{"formula": "Ga₃AlP₂As₂", "sg": "Amm2", "xc": "LAK", "average volume per atom [Å3/atom]": 22}
{"formula": "InGaAlN3", "sg": "Cc", "xc": "DFT (PBEsol)", "average volume per atom [Å3/atom]": 12}
{"formula": "CuAl₅Se₈", "sg": "F4̄3m", "xc": "SevenNet-l3i5 (machine-learned potential)", "average volume per atom [Å3/atom]": 21}
{"formula": "orthorhombic tridymite (SiO2)", "sg": "C2221", "case": "+1.5% uniaxial strain along [010]", "experiment": "unstrained SiO2 (C2221): volume 15.08 Å³/atom (diffraction)", "xc": "Vashishta (force field)", "average volume per atom [Å3/atom]": 14}
{"formula": "Mg5CdO6", "sg": "C2/m", "xc": "PET-MAD-S 1.6 (machine-learned potential)", "average volume per atom [Å3/atom]": 10}
{"formula": "Cd2Zn2S3Te", "sg": "P3m1", "xc": "Stillinger-Weber (force field)", "average volume per atom [Å3/atom]": 24}
{"formula": "C15 TaV2", "sg": "Fd-3m", "case": "-0.8% uniaxial strain along [111]", "experiment": "unstrained TaV2 (Fd-3m): volume 15.29 Å³/atom (diffraction)", "xc": "DFT (PBEsol)", "average volume per atom [Å3/atom]": 15}
{"formula": "TiGe₂TaO₆", "sg": "Fm3̄m", "xc": "SevenNet-l3i5 (machine-learned potential)", "average volume per atom [Å3/atom]": 12}
{"formula": "Pb₄SSe₂Te", "sg": "C2/m", "case": "+2% axial strain in the [010] direction", "xc": "PET-MAD-S 1.6 (machine-learned potential)", "average volume per atom [Å3/atom]": 30}
{"formula": "CdZnSe₂", "sg": "P4̄m2", "xc": "PBE+D4", "average volume per atom [Å3/atom]": 26}
{"formula": "VTaO4", "sg": "R-3m", "xc": "r2SCAN+rVV10", "average volume per atom [Å3/atom]": 10}
{"formula": "CoTe", "sg": "P6₃/mmc", "case": "+0.75% (0001) biaxial strain", "xc": "r2SCAN+SOC", "average volume per atom [Å3/atom]": 17}